{"formula": "ZnSiS3", "sg": "R3m, No. 160", "xc": "PBE+D3(BJ)", "a [angstrom]": 3.442, "lattice parameter c [angstrom]": 26.79, "density [g/cm³]": 3.437, "average distance from each atom to its closest neighbor [angstrom]": 2.304, "average layer spacing d_avg [angstrom]": 8.930}
{"formula": "Si2CGe", "sg": "R3m, No. 160", "case": "boron on the carbon site, 1 in 16", "xc": "PBEsol", "a [angstrom]": 3.349, "lattice parameter c [angstrom]": 18.20, "average distance from the impurity site to the 4 nearest atoms [angstrom]": 2.026, "per-atom volume change ΔV/V0 [%]": 0.576}
{"formula": "ordered Hf0.5Zr0.5O2", "sg": "P2_1/m, No. 11", "xc": "PBEsol", "a [angstrom]": 6.276, "lattice parameter b [angstrom]": 3.575, "lattice parameter c [angstrom]": 6.278, "density [g/cm³]": 8.403, "average distance from each atom to its closest neighbor [angstrom]": 2.069, "conventional-cell β [degrees]": 110.6}
{"formula": "CoNi3Si8", "sg": "Pm-3m, No. 221", "case": "manganese on the nickel site, 1 in 6", "xc": "PBEsol", "a [angstrom]": 5.353, "average distance from the impurity site to the 8 nearest atoms [angstrom]": 2.296, "per-atom volume change ΔV/V0 [%]": -0.015}
{"formula": "C15 ZrMn2", "sg": "Fd-3m", "xc": "PBEsol", "a [angstrom]": 6.926}
{"formula": "ordered Ga0.5Al0.5P", "sg": "P3m1, No. 156", "xc": "PBEsol", "a [angstrom]": 3.847, "lattice parameter c [angstrom]": 6.334}
{"formula": "YSc4GaN6", "sg": "P2/m", "case": "C substituting for N (site 2 of 4), 1 in 12", "xc": "PBEsol", "a [angstrom]": 5.536, "lattice parameter b [angstrom]": 3.190, "lattice parameter c [angstrom]": 7.892, "average distance from the impurity site to the 6 nearest atoms [angstrom]": 2.264, "per-atom volume change ΔV/V0 [%]": 1.283}
{"formula": "ZrSnS2Se2", "case": "atomically thin sheet", "xc": "r2SCAN", "a [angstrom]": 3.746, "lattice parameter b [angstrom]": 6.589, "average distance from each atom to its closest neighbor [angstrom]": 2.587, "thickness d from the bottommost to the topmost atom [angstrom]": 3.045, "mean separation ⟨d⟩ between zirconium and its 6 closest neighbors [angstrom]": 2.653}
{"formula": "Pd5PtZnAl", "sg": "P4/mmm, No. 123", "xc": "PBEsol", "a [angstrom]": 3.854, "lattice parameter c [angstrom]": 7.697, "density [g/cm³]": 11.91, "average distance from each atom to its closest neighbor [angstrom]": 2.718, "mean separation ⟨d⟩ between platinum and its 12 closest neighbors [angstrom]": 2.719, "mean separation ⟨d⟩ between palladium and its 12 closest neighbors [angstrom]": 2.725}
{"formula": "GaAlS3", "sg": "P-1, No. 2", "case": "selenium on the sulfur site (next to 3 Al and 1 Ga), 1 in 18", "xc": "PBE", "remark": "doubtful: the cells may differ in a second way, such as a distortion that only some of them made, so their differences needn't come from the stated change", "a [angstrom]": 3.647, "lattice parameter b [angstrom]": 7.060, "lattice parameter c [angstrom]": 8.007, "per-atom volume change ΔV/V0 [%]": 1.031}
{"formula": "ScNb3Re2", "sg": "Cm", "xc": "PBE", "a [angstrom]": 9.307, "lattice parameter b [angstrom]": 5.300, "lattice parameter c [angstrom]": 5.475}
{"formula": "spinel cadmium indate", "sg": "Fd-3m, No. 227", "xc": "PBE", "a [angstrom]": 9.332, "experiment": "a = 9.115 Å (spinel)"}
{"formula": "monoclinic KO3Cl", "sg": "P2_1/m, No. 11", "case": "selenium on the chlorine site, 1 in 8", "xc": "r2SCAN", "a [angstrom]": 4.651, "lattice parameter b [angstrom]": 5.616, "lattice parameter c [angstrom]": 6.915, "average distance from the impurity site to the 3 nearest atoms [angstrom]": 1.656, "per-atom volume change ΔV/V0 [%]": 1.108}
{"formula": "α-nickel(II) sulfide", "sg": "P6_3/mmc, No. 194", "case": "gold on the nickel site, 5.56% Au", "xc": "PBEsol", "a [angstrom]": 3.441, "lattice parameter c [angstrom]": 5.111, "average distance from the impurity site to the 8 nearest atoms [angstrom]": 2.541, "per-atom volume change ΔV/V0 [%]": 2.789}
{"formula": "Co3Pt3Ni2", "sg": "R3m, No. 160", "xc": "PBE", "a [angstrom]": 2.667, "lattice parameter c [angstrom]": 50.95}
{"formula": "Ti3NiSi4", "sg": "Pm, No. 6", "case": "arsenic on the silicon site (next to 2 Ni, 3 Si and 4 Ti), 12.5% As", "xc": "PBE", "a [angstrom]": 5.066, "lattice parameter b [angstrom]": 3.851, "lattice parameter c [angstrom]": 6.025, "average distance from the impurity site to the 9 nearest atoms [angstrom]": 2.609, "per-atom volume change ΔV/V0 [%]": 0.750}
{"formula": "TeSe5", "sg": "P1, No. 1", "xc": "PBEsol", "a [angstrom]": 4.073, "lattice parameter b [angstrom]": 6.627, "lattice parameter c [angstrom]": 6.655}
{"formula": "ordered W0.25Mo0.75S2", "sg": "P-6m2, No. 187", "xc": "PBE+D3(BJ)", "a [angstrom]": 3.150, "lattice parameter c [angstrom]": 24.19}
{"formula": "dimanganese phosphide (Mn2P)", "sg": "P-62m, No. 189", "xc": "PBEsol", "a [angstrom]": 5.997, "lattice parameter c [angstrom]": 3.215, "density [g/cm³]": 7.008, "average distance from each atom to its closest neighbor [angstrom]": 2.292, "shortest interatomic distance d_min [angstrom]": 2.223, "experiment": "a = 6.081, c = 3.46 Å (Guinier X-ray powder diffraction), density 6.32 g/cm³ (Fe2P type)"}
{"formula": "SnMoS4", "sg": "P-6m2", "case": "Ta substituting for Mo, 1 in 4", "xc": "PBE+D3(BJ)", "a [angstrom]": 3.388, "lattice parameter c [angstrom]": 11.82, "average distance from the impurity site to the 6 nearest atoms [angstrom]": 2.482, "per-atom volume change ΔV/V0 [%]": 0.655}
{"formula": "NbSi7C8", "sg": "P3m1, No. 156", "xc": "LDA", "a [angstrom]": 3.085, "lattice parameter c [angstrom]": 20.57}
{"formula": "MgCo2", "sg": "P6_3/mmc, No. 194", "case": "platinum on the cobalt site (site 2 of 2), 1 in 24", "xc": "PBEsol", "a [angstrom]": 4.771, "lattice parameter c [angstrom]": 7.770, "average distance from the impurity site to the 6 nearest atoms [angstrom]": 2.505, "per-atom volume change ΔV/V0 [%]": 1.516}
{"formula": "ordered Sn0.625Si0.375", "sg": "Cm, No. 8", "case": "carbon on the tin site (site 5 of 5), 5% C", "xc": "r2SCAN", "a [angstrom]": 15.88, "lattice parameter b [angstrom]": 4.263, "lattice parameter c [angstrom]": 7.406, "average distance from the impurity site to the 4 nearest atoms [angstrom]": 2.311, "per-atom volume change ΔV/V0 [%]": -4.568}
{"formula": "WNbS2Te2", "sg": "P3m1", "xc": "rVV10", "a [angstrom]": 3.478, "lattice parameter c [angstrom]": 13.33, "density [g/cm³]": 7.084, "average distance from each atom to its closest neighbor [angstrom]": 2.587, "mean separation ⟨d⟩ between sulfur and its 3 closest neighbors [angstrom]": 2.480}